Calculated properties

| crystal | symmetry | system | method | result | observed |
|---|---|---|---|---|---|
| B11 TiAu | P4/nmm | - | PW91 | density of states within about 0.2 eV of the Fermi energy 0.510 states/eV per atom; mean Fermi speed 4.040 10⁵ m/s | - |
| trigonal AlIrAgCu | P3m1 | - | PBEsol | density of states within about 0.2 eV of the Fermi energy 0.399 states/eV per atom; mean Fermi speed 6.672 10⁵ m/s; G$_{Hill}$ 70.39 GPa; VRH-averaged elastic modulus E 185.7 GPa; C$_{11}$ 284.6 GPa; C$_{12}$ 123.3 GPa | - |
| antifluorite K$_{2}$Te | - | +2% (001) biaxial strain | r2SCAN | volume 46.8 Å³ per atom | unstrained K2Te (Fm-3m): volume 45.15 Å³/atom (diffraction) |
| WRu2Pt | Fm-3m | - | PET-MAD-S 1.6 (machine-learned potential) | lowest ω$_{opt}$(Γ) (< 0 if imaginary) 61.99 cm-1 | - |
| CsCl-type AuY | - | - | AM05 | calculated bandgap energy 0.00 eV | - |
| rock-salt BaO | - | - | HSE06@PBE | calculated bandgap energy 3.37 eV | band gap 4.2 eV (single crystal) |
| TaRuN | P4/nmm | - | LDA | E$_{form}$ -0.83 eV/atom | - |
| GaP | - | +1.6% (001) biaxial strain | GW (G0W0 from PBE) | calculated bandgap energy 1.91 eV | unstrained GaP (sphalerite, F-43m): band gap 2.24 eV (298 K) |